* rhombohedral ordered Mg0.5Zn0.5O (space group R3m, No. 160), (0001)-plane biaxial strain: -1.5%: TASK computed minimum direct band gap 2.987 eV; vs experiment: Mg0.5Zn0.5O (alloy, P63mc): band gap 4.5 eV (film)
* rhombohedral SrSe (strontium monoselenide) (space group R3m, No. 160): DFT-HSE06 computed minimum direct band gap 3.489 eV; vs experiment: SrSe (NaCl type, Fm-3m): smallest direct gap 4.47 eV (single crystal, 2 K, direct gap at X point)
* monoclinic SnZrHfS6 (space group Cm, No. 8): HSE06+D3(BJ) computed minimum direct band gap 1.884 eV
* TiRhAs (space group F-43m), +2% uniaxial strain along [111], other dimensions held: DFT-HSE06 computed minimum direct band gap 2.334 eV, E_strained − E_unstrained 4.940 meV atom⁻¹, uniaxial normal stress (compression negative) 5.513 GPa
* rhombohedral CdPb3S2Se2 (space group R3m, No. 160): DFT-r2SCAN computed minimum direct band gap 0.864 eV
* orthorhombic GeClI (space group Pnma, No. 62), in the unit cell of SnClI: GW (G₀W₀@r2SCAN) computed minimum direct band gap 3.469 eV
* CsBe4P3 (space group P4/mmm): DD-r2SCANH computed minimum direct band gap 1.818 eV
* orthorhombic Ca3SrTe2S2 (space group Cmmm, No. 65), (001)-plane biaxial strain: -0.75%: mBJ computed minimum direct band gap 2.470 eV
* rhombohedral K3Rb3TeS2Se3 (space group R3, No. 146), uniaxial [1-100] strain of -1.5%: DFT-HSE06 computed minimum direct band gap 2.080 eV, E_strained − E_unstrained 0.565 meV atom⁻¹, uniaxial normal stress (compression negative) -0.319 GPa
* orthorhombic GaNbO4 (gallium orthoniobate) (space group P21212, No. 18), in the unit cell of AlNbO4: MS1 computed minimum direct band gap 2.720 eV
* Ga4P3As (space group P3m1): MS2 computed minimum direct band gap 1.399 eV
* tetragonal Ga2CS (space group I-42d, No. 122), (100)-plane biaxial strain: -1.2%: mTASK computed minimum direct band gap 2.691 eV
* Sn2TiS3Se3 (space group P3m1), at 0.5 GPa: DFT-HSE06 computed minimum direct band gap 1.071 eV
* rhombohedral ordered Ge0.375Si0.625 (space group R3m, No. 160), uniaxial [0001] strain of -0.8%: DFT-PBEsol computed minimum direct band gap 0.709 eV
* ZB gallium monoarsenide, uniaxial [001] strain of +4.5%: SCAN computed minimum direct band gap 0.452 eV; vs experiment: unstrained GaAs (ZnS type, F-43m): band gap 1.35 eV (298 K)
* trigonal Al2InP3 (space group P3m1, No. 156): revM06 computed minimum direct band gap 4.121 eV
* hexagonal Y2CN2O2 (space group P63/mmc, No. 194), +2.25% axial strain along [0001] at fixed cross-section: DD-r2SCANH computed minimum direct band gap 6.239 eV
* InGaP2 (space group P3m1), at 1 GPa: DFT-HSE06 computed minimum direct band gap 1.522 eV; vs experiment: Ga0.5In0.5P (alloy, F-43m) at ambient pressure: band gap 1.85 eV (direct)
* hexagonal cadmium(II) selenide, uniaxial [1-100] strain of +2%: DFT-PBEsol computed minimum direct band gap 0.488 eV; vs experiment: unstrained CdSe (wurtzite, P63mc): band gap 1.73 eV
* trigonal CdBa2F6 (space group P-3m1, No. 164): DFT-HSE06 computed minimum direct band gap 7.168 eV
* trigonal TiZrHfSe6 (space group P3m1, No. 156): HSE06+D3(BJ) computed minimum direct band gap 0.623 eV
* orthorhombic AgNaS (space group Cmme, No. 67): DD-RSH-CAM computed minimum direct band gap 4.378 eV
* tetragonal silicon(IV) sulfide, uniaxial [110] strain of +0.75%: HSE12s computed minimum direct band gap 4.433 eV
* orthorhombic AlBNP (space group Pmc21, No. 26), (100)-plane biaxial strain: +3%: DFT-HSE06 computed minimum direct band gap 1.766 eV